Computed values

| formula | space group | system | theory | remark | result | lab value |
|---|---|---|---|---|---|---|
| As4 Be1 Mg1 Si2 | I-4 | - | r2SCAN meta-GGA | - | C13 55.02 GPa; C33 115.0 GPa; C44 56.79 GPa; Hill-averaged Poisson ratio 0.253; polycrystalline longitudinal sound velocity 5.890 km s⁻¹; S-wave velocity of the polycrystalline material 3.385 km s⁻¹ | - |
| Al4 O7 Sr1 | C2/c | uniaxial strain ε = +2% along [010] | r2SCAN meta-GGA | - | length of lattice vector a 12.99 Å; unit cell dimension b 9.210 Å; lattice parameter c 5.526 Å; ρ_calc 3.219 g/cm³; average nearest-neighbor distance 1.815 Å; distance from aluminum to the closest atom in its first coordination shell 1.733 Å | Al4 O7 Sr1 (C2/c): a = 13.039, b = 9.011, c = 5.536 Å (crystal structure refinement, on the paper's own axes); Al4 O7 Sr1 (β, orthorhombic, Cmme): density 4.84 g/cm³ (single crystal, X-ray density, phase prepared at high pressure) |
| Ta3 Ti1 W2 | P4/mmm | - | DFT (PBEsol) | - | ab-plane ρ × λ 5.114 10⁻¹⁶ Ω m²; c-axis resistivity–mean free path product 15.13 10⁻¹⁶ Ω m²; Hill-averaged Poisson ratio 0.355; polycrystalline longitudinal sound velocity 4.374 km s⁻¹; S-wave velocity of the polycrystalline material 2.076 km s⁻¹; ΘD (elastic) 272.0 K | - |
| Mg1 S2 Zn1 | P3m1 | - | r2SCAN meta-GGA | without LO-TO splitting | ω_max(Γ) 366 cm^-1 | - |
| Mg1 Na2 Se4 Zr1 | P2/m | - | DFT (PBEsol) | - | bulk modulus K 44 GPa | - |
| Al3 Ga1 Nb2 | R-3m | - | HSE06 hybrid DFT | without LO-TO splitting | ω_max(Γ) 540 cm^-1 | - |
| Bi2 Ga2 In1 P1 | P3m1 | - | r2SCAN meta-GGA | - | mean atomic volume 30 Å³ per atom | - |
| Al1 La1 Li2 O4 | I-42m | - | DFT-LDA | - | Hill shear modulus 59.12 GPa; Young's modulus E in the Hill approximation 154.8 GPa; C11 262.0 GPa; C12 87.53 GPa; C13 92.70 GPa | - |
| C49 TiSi2 | Cmcm | +1% (100) biaxial strain | r2SCAN meta-GGA | - | distance from titanium to the furthest atom in its first coordination sphere 2.813 Å; ε⊥ (normal to the (100) plane) -0.572 % | - |
| 4H-SiC | - | - | r2SCAN meta-GGA | - | formation energy -0.4 eV atom⁻¹ | formation enthalpy -66.6 kJ/mol (4H) |
| AgHgSc2Au4Si4 | Imm2 | - | r²SCAN+SOC | - | DOS within ~0.4 eV of EF 0.342 states/eV per atom; ΔE_mix vs. P-6m2 HgScAu2Si2 and P-6m2 AgScAu2Si2 10.71 meV atom⁻¹ | - |
| O2 Te1 | Ima2 | - | SevenNet-l3i5 (machine-learned potential) | - | mean atomic volume 18 Å³ per atom | O2 Te1 (P41212): volume 14.66 Å³/atom (diffraction) |
| Ag2 Pd1 Sc3 | P4/mmm | - | PET-OMat-S (machine-learned potential) | - | C44 42.74 GPa; Hill-averaged Poisson ratio 0.356; polycrystalline longitudinal sound velocity 4.363 km s⁻¹; S-wave velocity of the polycrystalline material 2.064 km s⁻¹; ΘD (elastic) 256.3 K | - |
| C1 P2 Zn1 | R-3m | - | PBEsol+D3(BJ) | - | mean atomic volume 17 Å³ per atom | - |
| K2TlAsBr6 | R3 | on the lattice of K2TlAsCl6 | DFT (PBEsol) | - | lowest q = 0 optical phonon frequency ν_opt (minus sign if imaginary) 35.83 cm^-1 | - |
| Rh1 Sc4 Zr1 | P4/mmm | - | HSE06 hybrid DFT | - | theoretical bandgap 0.0 eV | - |
| H1 In1 P1 Rb1 | P63mc | - | r²SCAN+D3(BJ) | - | conduction-band effective mass 0.14 m₀ | - |
| Mo2 S1 Se1 Te2 | R3m | -2.4% (0001) biaxial strain | revPBE0 | - | theoretical bandgap 1.8 eV | - |
| Al4 As2 P1 Sb1 | I-4 | - | DFT (PBEsol) | - | direction-averaged hole mass mh (harmonic mean) 0.245 m₀; Hill shear modulus 37.47 GPa; Young's modulus E in the Hill approximation 95.36 GPa; C11 104.3 GPa; C12 52.75 GPa | - |
| O2 Pb1 Zn1 | Pnma | P = 8 GPa | r2SCAN meta-GGA | - | lowest q = 0 optical phonon frequency ν_opt (minus sign if imaginary) 34.83 cm^-1; mean electronic dielectric constant ε∞ 6.371; long-wavelength refractive index n∞ averaged over polarisation directions 2.524 | - |
| Cr3Si-type Ti3Pt | - | - | HSE03 | - | theoretical bandgap 0.0 eV | band gap 0 eV (A15, a metal, no gap) |
| HfTi2GeO8 | C2/m | - | r2SCAN meta-GGA | - | theoretical minimum direct energy gap 2.235 eV | - |
| AgGa3 | P4/mmm | - | PET-OMat-S (machine-learned potential) | - | mean atomic volume 18 Å³ per atom | - |
| Pt1 S1 | P42/m | - | HISS+SOC | - | mean atomic volume 17 Å³ per atom | Pt1 S1 (P42/mmc): volume 18.36 Å³/atom (diffraction) |